Simulation summary

ScBiO2Se [I4mm] by DFT-PBEsol -> V/N 16.3 Å3/atom
trigonal BaMg2Bi2 [P-3m1], +1.2% uniaxial strain along [0001] by DFT (LDA) -> V/N 32.7 Å3/atom; vs experiment: unstrained BaMg2Bi2 (P-3m1): volume 33.63 Å³/atom (diffraction)
Mn3Ga [Pm-3n], -0.5% uniaxial strain along [111] by DFT (r2SCAN) (remark: doubtful) -> V/N 15.3 Å3/atom
trigonal Cd3HgS2Se2 [P3m1] by DFT-PBE -> V/N 28.0 Å3/atom
orthorhombic CdHg2ZnTe4 [Pmm2], +2.4% uniaxial strain along [001] by DFT-PBE -> V/N 35.0 Å3/atom
tetragonal scandium aluminate [I4/mcm], at 6 GPa by rigid-ion Morse (force field) -> V/N 9.6 Å3/atom; vs experiment: ScAlO3 (Pnma) at ambient pressure: volume 9.30 Å³/atom (283 K, diffraction)
cubic perovskite strontium stannate, at 4 GPa by MACE-MPA-0 (machine-learned potential) -> V/N 13.5 Å3/atom; vs experiment: SrSnO3 (Pnma) at ambient pressure: volume 13.07 Å³/atom (diffraction)
tetragonal Zr2N2O [I4/mmm] by DFT (r2SCAN) -> V/N 17.8 Å3/atom
NbSiC2 [R3m] by DFT-PBE -> V/N 12.4 Å3/atom
SnSi4CGe4 [R3m] by MACE-MPA-0 (machine-learned potential) -> V/N 20.7 Å3/atom
monoclinic GeSSe [Cc], -3% uniaxial strain along [001] by PET-OMAD-S (machine-learned potential) -> V/N 25.0 Å3/atom
ScTaC2 [R-3m] by DFT-PBE -> V/N 11.7 Å3/atom
rhombohedral ordered Sc0.75Al0.25N [R-3m] by SevenNet-l3i5 (machine-learned potential) -> V/N 10.8 Å3/atom
stannite-type CZTS by revPBE+D3(BJ) -> V/N 19.3 Å3/atom; vs experiment: Cu2ZnSnS4 (I-4): volume 20.02 Å³/atom (293 K, diffraction)
trigonal Cd4SSe2Te [P3m1] by Stillinger-Weber (force field) -> V/N 28.4 Å3/atom
tetragonal ordered ZnS0.5Se0.5 [P-4m2] by PET-OMAD-S (machine-learned potential) -> V/N 20.7 Å3/atom